Calculated properties

* Ti2Ru3Bi2 (space group R3m): HSE06 hybrid DFT calculated electronic band gap 0.94 eV
* MgO (space group Fm-3m): evGW@r2SCAN calculated electronic band gap 8.47 eV [experiment: band gap = 7.7 eV (rock salt)]
* ZrSe2Br2 (space group C2/m), biaxially strained by -1.2% in the (001) plane: HSE06+D3 calculated electronic band gap 2.09 eV
* r-BN (space group R3m), -2% uniaxial strain along [11-20]: sX-LDA calculated electronic band gap 4.95 eV [experiment: unstrained BN (3-layer polytype, R3m): optical gap = 5.95 eV (8 K, micro-photoluminescence)]
* ZrNbB4 (space group Pmma), superlattice with a 2 + 2 repeat: SCAN calculated electronic band gap 0.00 eV
* LaScO3 (space group R-3): DFT (PBEsol) calculated electronic band gap 3.95 eV [experiment: LaScO3 (Pnma): band gap = 6.0 eV (onset of optical conductivity)]
* Zr3N4 (space group R-3m): DFT (PBEsol) calculated electronic band gap 0.99 eV [experiment: Zr3N4 (cubic Th3P4 type, I-43d): band gap = 1.6 eV (direct; spectroscopy combined with theory, soft X-ray spectroscopy)]
* Na2CdSiS3Te (space group Cm): HSE06 hybrid DFT calculated electronic band gap 2.29 eV